| Compound | Space group | System | Functional | Remark | top zone-centre optical mode [cm-1] | measured |
|---|---|---|---|---|---|---|
| galena (PbS) | Fm-3m | +1% biaxial strain in the (001) plane, other dimensions held | PET-OMat-S (machine-learned potential) | without LO-TO splitting | 38 | unstrained PbS (Fm-3m): highest zone-centre phonon 65 cm⁻¹ (at 300 K) |
| manganese telluride | Fm-3m | - | SevenNet-l3i5 (machine-learned potential) | not the ground state; without LO-TO splitting | 131 | MnTe (F-43m): highest zone-centre phonon 190 cm⁻¹ (film, 17 K, Raman scattering) |
| Rb2SnBr3I3 | Fmm2 | - | PET-MAD-S 1.6 (machine-learned potential) | without LO-TO splitting | 205 | - |
| α-NaS | P-62m | at 2 GPa | PET-OMAD-S (machine-learned potential) | without LO-TO splitting | 473 | NaS (P63/mmc) at ambient pressure: highest zone-centre phonon 450 cm⁻¹ (powder, Raman) |
| Ge2Si | P3m1 | - | PBEsol | without LO-TO splitting | 402 | - |
| TiO2-II | Pbcn | +0.5% uniaxial strain along [001] | Buckingham (force field) | without LO-TO splitting | 843 | unstrained TiO2 (rutile, P42/mnm): highest zone-centre phonon 826 cm⁻¹ (Raman-active B2g mode) |
| sodium zinc arsenide (NaZnAs) | P4/nmm | - | LDA | without LO-TO splitting | 248 | - |
| calcium lead bromide (Ca2PbBr6) | P-3m1 | - | SevenNet-0 (machine-learned potential) | without LO-TO splitting | 170 | - |
| In2TeS | R-3m | - | PET-OMat-S (machine-learned potential) | without LO-TO splitting | 118 | - |
| ordered Sn0.375Si0.625 | Cmm2 | - | PBEsol | without LO-TO splitting | 428 | - |
| BaTiO3 | Amm2 | - | revPBE | without LO-TO splitting | 575 | highest zone-centre phonon 532 cm⁻¹ (Raman scattering) |
| RuCo11 intermetallic | Pmm2 | - | MACE-MPA-0 (machine-learned potential) | without LO-TO splitting | 249 | - |
| hafnium zirconium sulfide (Hf2ZrS6) | P-3m1 | under uniaxial strain of +1.5% in the [1-100] direction | PBE+D3(BJ) | without LO-TO splitting | 342 | - |
| osbornite (titanium nitride) | - | - | PBEsol | without LO-TO splitting | 541 | - |
| half-Heusler HfPtGe | - | - | PBE | without LO-TO splitting | 177 | - |
| ordered In0.5Ga0.5Sb | P3m1 | under uniaxial strain of -3% in the [1-100] direction | PET-OMAD-S (machine-learned potential) | without LO-TO splitting | 204 | - |